Calculated properties

When Sn3P4 (P-43m) (on the lattice of Ge3P4) is calculated with mTASK, the calculated E_g (direct) is 0.713 eV. We ran PBEsol on YAuSe₂ (R3̄m) and found that its V/N is 29.5 Å³/atom. In the lab, unstrained BeO (P63mc) shows a static permittivity of 6.6. When BeO (P42/mnm) (+3% biaxial strain in the (110) plane) is calculated with r²SCAN, the ε(0) is 7.3. When Nb₂IrPt₅ (I4/mmm) is calculated with optB88-vdW, the D(E) averaged from about 0.2 eV below to about 0.2 eV above E_F is 0.978 states/eV per atom. When Ca₃Ga₃Ge₂SbO₁₄ (P321) is calculated with MACE-MPA-0 (machine-learned potential) (remark: without LO-TO splitting), the highest-frequency Γ mode without LO–TO splitting is 754 cm⁻¹. When Cu2MnSiSe2Te2 (Fmm2) is calculated with PET-OMat-S+D3(BJ) (machine-learned potential), the V/N is 23.5 Å³/atom. When ZrMo2O8 (C2/c) is measured, a = 11.433, b = 7.935, c = 7.46 Å (single crystal, single-crystal diffraction, on the paper's own axes). When unstrained ZrMo2O8 (monoclinic, C2/c) is measured, the density is 4.771 g/cm³ (powder, X-ray density, X-ray diffraction). We ran r²SCAN on monoclinic ZrMo₂O₈ (C2/c) (uniaxial strain ∥ [001]: -1.5%) and found that its a-axis lattice constant is 11.47 Å, its lattice constant b is 7.928 Å, its c is 7.368 Å, its crystal density is 4.785 g/cm3, its avg. NN distance r_NN is 1.828 Å and its shortest Zr nearest-neighbour distance is 2.137 Å. When Ca₂CdZnTe₄ (I4̄) is calculated with r2SCAN+D4, the direction-averaged hole mass m_h (harmonic mean) is 0.858 m_e. We ran HSEsol on RaN₂ (C2/c) (remark: without LO-TO splitting) and found that its highest-frequency Γ mode without LO–TO splitting is 1687 cm⁻¹. We ran PBEsol on ordered Mg₀.₆Zn₀.₄S (R3m) and found that its ε(0) is 7.7. We ran PBEsol on InAl₃SbAs₃ (P3m1) (remark: without LO-TO splitting) and found that its highest-frequency Γ mode without LO–TO splitting is 365 cm⁻¹. When PdPtNi₂GeSi (P4mm) is calculated with r²SCAN, the D(E) averaged from about 0.4 eV below to about 0.4 eV above E_F is 0.201 states/eV per atom, the maximum zone-centre phonon frequency ω_max of the modelled cell is 414.4 cm⁻¹ and the E_mix (ref. Pt₂Ni₂GeSi and Pd₂Ni₂GeSi, both P4mm) is -13.35 meV per atom.